Calculations on geikielite (MgTiO3) (R-3) with r2SCAN+rVV10 yield a shear elastic modulus of 97 GPa and a modulus of elasticity in tension of 246 GPa.
With DFT-r2SCAN, we obtain for ZrGeO4 (zirconium orthogermanate) (No. 88) a lattice thermal conductivity along the most conductive direction at room temperature (BTE, r2SCAN) of 15.12 W/m-K and a lattice thermal conductivity enhancement on isotopic purification at room temperature (r2SCAN) of 2.26 %.
Calculations on Cu2InGaO4 (No. 164) with DFT-r2SCAN yield a mass per unit volume of 6.34 g/cc, an E_hull (compound itself excluded from the hull) of 64 meV/atom and a cohesive energy (E_coh) of 4.39 eV per atom.
Calculations on δ-rubidium triiodoplumbate with DD-RSH-CAM with spin-orbit coupling yield a calculated bandgap of 3.08 eV.
Calculations on Zr2SeS2 (No. 12) with DFT-PBEsol yield a heat of formation of -1.63 eV per atom.
With DFT-r2SCAN, we obtain for SbP2O7 (No. 14) a static k value of 8.9.
Calculations on ordered SnSe0.5S0.5 (No. 11) (temperature: 300) with r2SCAN+rVV10 yield a lattice thermal conductivity along the most conductive direction at room temperature (BTE, r2SCAN) of 2.99 W/m-K, a κ_L (avg., isotopically pure, 300 K, r2SCAN-BTE) of 1.77 W/m-K, a fractional four-phonon contribution to the inverse lifetime of heat-carrying phonons at room temperature from Boltzmann transport theory at the r2SCAN level of 13.0 %, a phonon mean-free-path at a normalised accumulated thermal conductivity of 0.5 at room temperature (Peierls–Boltzmann equation, r²SCAN) of 11.2 nm, a lattice thermal conductivity along the a axis at room temperature from the Boltzmann transport equation with r2SCAN of 1.31 W/m-K and a lattice thermal conductivity along the b axis at room temperature (BTE, r2SCAN) of 2.99 W/m-K.
With Boltzmann equation in r2SCAN, we obtain for BaSr2Ti2O7 (No. 139) an average phonon linewidth-to-frequency ratio at room temperature from the Boltzmann transport equation with r2SCAN of 12.49 %.
Calculations on ordered Sc1.5Al0.5N (No. 194) with DFT-PBEsol yield a shear elastic modulus of 96 GPa and a modulus of elasticity in tension of 232 GPa.
With r2SCAN+rVV10, we obtain for LiBa2Al(CN2)4 (No. 19) a volume per atom of 14.8 A^3/atom.
With DD-r2SCANH with spin-orbit coupling, we obtain for In3SbSe6 (No. 2) a minimum direct energy gap less the fundamental gap with the dielectric-dependent hybrid DD-r²SCANH of 0.22 eV.
Calculations on SmPdSn (No. 62) with DFT-r2SCAN yield an average interband ε_2 from 800 to 2500 nm of 20.9, a volume-normalized absorption cross-section of a small spherical particle in water, averaged over λ = 700–1350 nm of 7.5 μm² per μm³ and a volume-normalized absorption cross-section of a small spherical particle in water, averaged over λ = 400–700 nm of 17.5 μm² per μm³.
Calculations on Zr2Se2S (R-3m) with r2SCAN+rVV10 yield a volume per atom of 22.1 A^3/atom.
Calculations on IrGa2 (Fm-3m) with r2SCAN+rVV10, for the best-conducting or the mean polarisation (remark: above a zero of ε1 at 5.56 eV that is too damped to count) yield an energy of the lowest-lying plasmon mode for the most conducting or the mean polarization of 15.79 eV.
Calculations on La5Si3O13 (No. 176) (gap: own, wavelength: 589, thickness: 500) with r2SCAN with independent particles and r2SCAN0's gap, at long wavelengths yield a zero-frequency IPA refractive index n(0) of 2.051 and a Δn(ω→0) in the IPA of 0.125.
Calculations on CuVF6 (No. 2) with DFT-HSE06 yield a calculated smallest direct band-gap energy E_g,dir of 3.41 eV.
Calculations on the (101) surface of MgZr5Ru6 (Immm) with DFT-r2SCAN yield an E_surf of 2.42 J/m2.
Calculations on Y3ZrN4 (Cmmm) with DFT-r2SCAN yield a London magnetic penetration depth of the defect-free crystal (r2SCAN plus any SOC correction) of 48 nm, a clean-limit coherence length (r2SCAN, with any SOC correction) of 5866 nm, an electron–phonon coupling constant times mean square phonon energy (r2SCAN, including any spin–orbit correction) of 644 meV² and a logarithmically averaged phonon energy ħω_log of 37.0 meV.
With rev-vdW-DF2, we obtain for Th2Rh2Hg (No. 127) a magnetization M of 0.00 Bohr magnetons per atom.
With DFT-r2SCAN, we obtain for the (111) surface of TiRh3 (Pm-3m) an E_surf of 2.34 J/m2.
With DFT-r2SCAN, we obtain for Y4BiS2 (No. 63) an incompressibility of 78 GPa.
Calculations on the (10-11) surface of Bi4GeSe7 (No. 164) with DFT-r2SCAN (remark: perhaps lowered by a distortion) yield an E_surf of 0.30 J/m2.
With DFT-r2SCAN, we obtain for Pt2Bi3Sb (No. 4) a shear elastic modulus of 40 GPa and a modulus of elasticity in tension of 107 GPa.
With DFT-HSE06, we obtain for Y5ScN6 (C2/m) a calculated bandgap of 1.05 eV.
With DFT-r2SCAN, we obtain for the (10-10) surface of Fe5Co2 (No. 166) an E_surf of 2.86 J/m2.
With linear response in r2SCAN, we obtain for Sc2InS4 (No. 227) an electron-phonon coupling constant of 0.85.
With r2SCAN+rVV10, we obtain for BiSc3Te2 (No. 166) a mass per unit volume of 6.40 g/cc, an E_hull (compound itself excluded from the hull) of 4 meV/atom, a cohesive energy (E_coh) of 4.57 eV per atom and a density of states at the Fermi level of 0.45 per eV per atom.
Calculations on VSi2O6 (No. 15) with r2SCAN+U (remark: the magnetic order is undecided) yield a highest magnetic moment on any atom of 0.79 μ_B, a magnetization of 0.11 T and an energy gain of the FM state over the most stable alternative spin configuration of 0.0 meV per magnetic atom.
Calculations on Sc2ZrN3 (No. 71) with anisotropic Eliashberg theory in r2SCAN yield an anisotropic Migdal–Eliashberg critical temperature T_c calculated with r²SCAN of 0.5 K.
With DFT-r2SCAN, we obtain for the (110) surface of TiTcSn4 (No. 140) an E_surf of 1.08 J/m2.
With HSE06+D3, we obtain for ilmenite-type cadmium metatitanate a volume per atom of 11.5 A^3/atom. In experiments on it, the volume is 11.85 Å³/atom (diffraction).
Calculations on Th2Hg3Sn3 (Pmmm) with Ziman's formula (on r2SCAN's electron-phonon coupling, with PBEsol's spin-orbit correction) yield a temperature coefficient of the phonon-limited resistivity at room temperature (r2SCAN, with any spin-orbit correction) of 0.339 % per K.